Computed values

Ta2W3Co4 (P-3m1)
functional: DFT-r2SCAN
density of states within about 0.2 eV of the Fermi level: 0.611 states/eV per atom
spin polarisation near the Fermi level: -3.16 %
largest spin moment on one atom: 1.874 μB

Ga2SeS (P-3m1)
functional: DFT (LDA)
remark: without LO-TO splitting
top optical phonon: 345 cm⁻¹
experimental value: GaSe0.5S0.5 (alloy, layered hexagonal, P63/mmc): highest zone-centre phonon 340 cm⁻¹ (Raman spectroscopy)

ScInS$_2$ (R$\bar{3}$m, rhombohedral)
functional: B1WC
calculated smallest direct gap: 2.139 eV

Na2TcFCl5 (I4mm)
functional: DFT-PBEsol
energy of formation: -1.3 eV per atom

AgNCO (P2$_1$/m, monoclinic), at 1.5 gigapascals
functional: TPSSh
calculated smallest direct gap: 4.060 eV

Cu$_2$CdGeS$_3$Se (Cm, monoclinic)
functional: HSEsol
mean electron mass: 0.15 electron masses

NiPtGe$_2$ (P2$_1$/m, monoclinic), in the unit cell of CoNiGe$_2$
functional: DFT-r2SCAN
density of states within about 0.2 eV of the Fermi level: 0.191 states/eV per atom

BaSrYVO$_6$ (I$\bar{4}$, tetragonal), in the unit cell of BaSrYTaO$_6$
functional: HSE06+BSE
binding energy of the lowest direct exciton: 0.893 eV